First-principles data

Compound  Space group  Case  Functional  Remark  Result  expt.
GeSc2Se2Te2  No. 166  -  DFT (LDA)  -  electronic density of states near the Fermi level (within about 0.2 eV) 0.836 states/eV per atom  -
FeSnPb2O6  R-3  R-3 order with 0% unlike pairs  r2SCAN+rVV10  -  crystal density 7.336 g cm⁻³; ⟨d_NN⟩ 2.046 angstrom; unit-cell edge length a 5.275 angstrom; c-axis lattice parameter 38.60 angstrom  -
WSn4C5  No. 156  -  DFT-r2SCAN  -  electronic density of states near the Fermi level (within about 0.2 eV) 0.215 states/eV per atom  -
MgIn2  No. 139  +3% uniaxial strain along [110]  DFT-PBEsol  -  lowest optical phonon frequency at Γ (imaginary shown as negative) 41.73 cm⁻¹  -
Ba2CuCl6  No. 139  -  TPSS  -  electronic density of states near the Fermi level (within about 0.2 eV) 0.338 states/eV per atom  -
FeCuSi  No. 194  -  PET-OMat-S (machine-learned potential)  not the ground state  G_Hill 34.70 GPa; VRH Young's modulus 96.67 GPa; C11 219.7 GPa; C12 199.0 GPa; C13 58.48 GPa; C33 290.9 GPa  -
MgSnF6  P-31c  -  DFT-PBEsol  -  mean atomic volume 13 Å³ per atom  -
Nb3Pd4  I4/mmm  -  SG4  -  electronic density of states near the Fermi level (within about 0.2 eV) 0.825 states/eV per atom  -
Ca6AlSnO2  No. 225  -  vdW-DF  -  electronic density of states near the Fermi level (within about 0.2 eV) 0.611 states/eV per atom  -
Sn5STe4  R-3m  at 6 GPa  DFT-r2SCAN  -  mean atomic volume 28 Å³ per atom  -
monoclinic magnesium tungstate  -  +1% biaxial strain in the (001) plane  DFT-r2SCAN  -  mean atomic volume 11 Å³ per atom  unstrained MgWO4 (P2/c): volume 11.00 Å³/atom (diffraction)
La2Zn5Ga3  P-4m2  -  WC  doubtful  electronic density of states near the Fermi level (within about 0.2 eV) 0.366 states/eV per atom  -
Hf2SnV2Te10  No. 164  -  r2SCAN+rVV10  -  magnetic moment per atom 0.2 Bohr magnetons per atom  -
In2Ga2PAs3  Cc  P1 order with 58% unlike pairs  DFT-PBEsol  doubtful: the gap is so narrow that the bands may be crossed or inverted  calculated energy gap 0.0 eV  -
Pr2CuN3  No. 71  -  DFT-r2SCAN  -  magnetic moment per atom 0.6 Bohr magnetons per atom  -
Co4Pd4PtRu4  No. 87  -  DFT-r2SCAN  -  electronic density of states near the Fermi level (within about 0.4 eV) 1.097 states/eV per atom; spin polarization around the Fermi energy -23.27 %; max. atomic spin moment m_s 2.137 Bohr magnetons  -
Ba2ZrNbO6  No. 123  -  SevenNet-l3i5 (machine-learned potential)  -  formation energy from the elements -3.0 eV atom⁻¹  -
ZrRuCo4  F-43m  -  SevenNet-0 (machine-learned potential)  -  formation energy from the elements -0.2 eV atom⁻¹  -
TiNb3C2P2  P3m1  -  DFT-r2SCAN  -  calculated energy gap 0.0 eV  -
ordered Hg0.2Mg0.4Zn0.4S0.2Te0.8  No. 1  on the lattice of HgZn2Cd2STe4  DFT-PBEsol  -  electron effective mass m* 0.10 m_0  -
Ca2ZnTe3  No. 71  -  DFT-PBEsol  doubtful  mean high-frequency relative permittivity 10.13; mean long-wavelength refractive index 3.183  -
Mg2LaTaO6  No. 148  +3% uniaxial strain along [11-20]  DFT-HSE06  -  c-axis lattice parameter 14.22 angstrom; crystal density 5.943 g cm⁻³; ⟨d_NN⟩ 2.039 angstrom; distance from tantalum to the closest atom in its first coordination shell 1.994 angstrom; d_max from Ta to its first coordination shell 2.006 angstrom; avg. transverse strain ε_T -0.768 %  -
ScVO3  No. 62  -0.5% uniaxial strain along [010]  r2SCAN+D3(BJ)-ATM  -  magnetic moment per atom 0.4 Bohr magnetons per atom  -
YZnSb  P63/mmc  -  DFT-HSE06  -  electronic density of states near the Fermi level (within about 0.4 eV) 0.472 states/eV per atom  -
ZrSe2O6  No. 164  +3% biaxial strain in the (0001) plane  HSE06+D3  doubtful: it relaxed to a cell whose proportions differ from the given one's by over 8%  mean atomic volume 17 Å³ per atom  -
ordered In0.875Ga0.125Te0.375Se0.625  No. 156  +3% biaxial strain in the (0001) plane, other dimensions held  HSE06+D3  -  ⟨d_NN⟩ 2.722 angstrom; distance from gallium to the closest atom in its first coordination shell 2.619 angstrom; d_max from Ga to its first coordination shell 2.645 angstrom  -
Sr2AsF  R-3m  -  HISS  -  mean atomic volume 26 Å³ per atom  -
Mg4LaAl3  P4/mmm  -  DFT (LDA)  -  electronic density of states near the Fermi level (within about 0.2 eV) 0.387 states/eV per atom  -
NdNi4Cu  No. 65  -1.5% biaxial strain in the (001) plane  PET-OMat-S (machine-learned potential)  -  mean atomic volume 14 Å³ per atom  -
Ru2AgSn4  No. 166  -  DFT-r2SCAN  -  formation energy from the elements 0.0 eV atom⁻¹  -
C15 ZrCo2  -  +1% biaxial strain in the (001) plane  EAM (force field)  -  strain-induced change in total energy 1.764 meV per atom; average in-plane stress (tensile positive) 2.008 GPa  -
delta′-Ti2N  I41/amd  +1.5% biaxial strain in the (110) plane  DFT (LDA)  -  electronic density of states near the Fermi level (within about 0.2 eV) 0.423 states/eV per atom  -